Q: What does DFT-HSE06 give for Si4GeC3 (No. 8)?
A: The calculated VBM–CBM gap is 0.00 eV.

Task: estimate the rev-vdW-DF2 result for ScZrRuRh (No. 99) (remark: doubtful: it includes the strain energy of another functional's geometry).
Answer: ΔHf -0.83 eV/atom

Q: What does PET-OMAD-S (machine-learned potential) give for ordered Ge0.75Si0.25 (No. 115)?
A: The ΔHf is 0.01 eV/atom.

Q: What does DFT-r2SCAN give for CdNi2Si2 (No. 139)?
A: The DOS within ~0.2 eV of EF is 0.466 states/eV per atom, the intraband plasma frequency ωp (isotropic average) is 5.531 eV, the Drude ħω_p (ab-plane component) is 5.636 eV, the unscreened plasma frequency along c is 5.313 eV, the direction-averaged resistivity scaling figure of merit (ρ0λ) is 9.980 10⁻¹⁶ Ω m² and the basal-plane resistivity scaling figure of merit (ρ0λ) is 9.694 10⁻¹⁶ Ω m².

Task: estimate the DFT-HSE06 result for ZrNbAlC (No. 187).
Answer: DOS within ~0.2 eV of EF 0.284 states/eV per atom

Q: What does rVV10 give for VInSbF6 (No. 143) ((0001) in-plane biaxial strain of +2%)?
A: The net magnetization is 0.33 μ_B/atom.

Q: What does PET-OMat-S (machine-learned potential) give for FeAl (No. 63) (remark: without LO-TO splitting)?
A: The highest phonon wavenumber at q = 0 (without LO–TO splitting) is 407 cm^-1.

Q: What does HSE06+D3 give for AlCl3 (No. 148) (under 6 GPa) (remark: without LO-TO splitting)?
A: The highest phonon wavenumber at q = 0 (without LO–TO splitting) is 475 cm^-1.

Q: What does HSE12s give for PtSnSb (No. 31)?
A: The calculated VBM–CBM gap is 0.00 eV.

Task: estimate the DFT-PBEsol result for CuHg2InTeS3 (No. 1) (in the CuHg2GaTeS3 lattice) (remark: without LO-TO splitting).
Answer: highest phonon wavenumber at q = 0 (without LO–TO splitting) 334 cm^-1

Q: What does BLYP give for Zr4PdAu (No. 123)?
A: The DOS within ~0.2 eV of EF is 0.555 states/eV per atom.

Q: What does LC-ωPBE give for Pb4SeTe3 (P4/mmm) (+1.5% biaxial strain in the (110) plane)?
A: The calculated direct gap Eg,dir is 4.734 eV.

Q: What does DFT-PBEsol give for Li2CrInO4 (C2/m)?
A: The ΔHf is -1.85 eV/atom.

Task: estimate the DFT-PBEsol result for Ta2W3Ge (No. 166).
Answer: DOS within ~0.2 eV of EF 0.294 states/eV per atom, G_Hill 121.3 GPa, Young's modulus (Voigt–Reuss–Hill average) 314.5 GPa, C11 454.5 GPa, C12 195.0 GPa and C13 143.1 GPa

Q: What does vdW-DF2 give for PbSn4S5 (No. 166)?
A: The calculated VBM–CBM gap is 0.23 eV.

Q: What does r2SCAN-L give for RhPt2Sn (No. 123) (uniaxially strained by -2.4% along [110])?
A: The DOS within ~0.2 eV of EF is 0.715 states/eV per atom and the average band velocity magnitude at EF is 2.922 10⁵ m/s.

Task: estimate the PET-OMAD-S (machine-learned potential) result for ZrMoTi2Si4 (No. 6).
Answer: G_Hill 106.3 GPa, Young's modulus (Voigt–Reuss–Hill average) 260.3 GPa, Poisson's ratio from the Hill-averaged bulk and shear moduli 0.224, speed of sound (longitudinal, polycrystalline) 7.394 km s⁻¹, speed of sound (shear waves, polycrystal) 4.410 km s⁻¹ and ΘD (elastic) 589.2 K

Q: What does OFR2 give for reidite-type HfSiO4 ((110) in-plane biaxial strain of -2.4%)?
A: The average volume per atom is 9.3 Å³ per atom.
As measured, unstrained HfSiO4 (I41/amd) has a volume of 10.73 Å³/atom (diffraction).

Q: What does DFT-r2SCAN give for TiSi2C3 (No. 119) (uniaxially strained by +1.5% along [001])?
A: The length of lattice vector a is 3.138 Å, the unit-cell parameter c is 13.82 Å, the volumetric mass density is 3.419 g/cc, the average nearest-neighbor distance ⟨dNN⟩ is 1.922 Å, the shortest Ti nearest-neighbour distance is 2.029 Å and the d_max from Ti to its first coordination shell is 2.029 Å.

Task: estimate the PBE0-1/3 result for rocksaline MgMoN2 (+2.25% shear, axes [0001] and [11-20]).
Answer: calculated direct gap Eg,dir 3.494 eV

Task: estimate the DFT-HSE06 result for Cs3Au2Br (No. 71).
Answer: ΔHf -0.82 eV/atom

Q: What does DFT-PBEsol give for FeAs2 (Pnnm) (remark: without LO-TO splitting)?
A: The highest phonon wavenumber at q = 0 (without LO–TO splitting) is 342 cm^-1.

Task: estimate the DFT-PBEsol result for Y6C2NO3 (No. 12).
Answer: average volume per atom 14.5 Å³ per atom

Task: estimate the DFT-PBEsol result for SrGa4Se7 (No. 15).
Answer: conduction-band effective mass 0.18 m_e

Q: What does SG4 give for RbAlTe2 (No. 140)?
A: The average volume per atom is 32.9 Å³ per atom.

Q: What does DFT-HSE06 give for CaPb2Br2Cl4 (No. 8)?
A: The calculated VBM–CBM gap is 4.43 eV.

Q: What does r2SCAN+D3(BJ) give for Hf2Se4BrCl3 (P1)?
A: The conduction-band effective mass is 0.94 m_e.

Q: What does DFT-PBEsol give for Be2Zn4Se4STe (No. 1)?
A: The directional harmonic mean hole mass ⟨1/mh*⟩⁻¹ is 0.342 m_e, the G_Hill is 33.28 GPa, the Young's modulus (Voigt–Reuss–Hill average) is 85.61 GPa, the Poisson's ratio from the Hill-averaged bulk and shear moduli is 0.286 and the speed of sound (longitudinal, polycrystalline) is 4.698 km s⁻¹.

Task: estimate the PET-OMAD-S (machine-learned potential) result for SrCa2Zn3 (No. 123).
Answer: softest optical mode frequency at q = 0 (negative if unstable) 73.89 cm^-1

Q: What does SevenNet-l3i5 (machine-learned potential) give for Fe3Sn2Pb (Amm2)?
A: The average volume per atom is 19.0 Å³ per atom.

Q: What does DFT-PBEsol give for CoCuTi2 (No. 44) (in the CoCuAl2 lattice) (remark: without LO-TO splitting)?
A: The highest phonon wavenumber at q = 0 (without LO–TO splitting) is 350 cm^-1.

Task: estimate the DFT-PBEsol result for Ba2CdH6 (No. 164) (in the Ba2MgH6 lattice).
Answer: calculated VBM–CBM gap 1.19 eV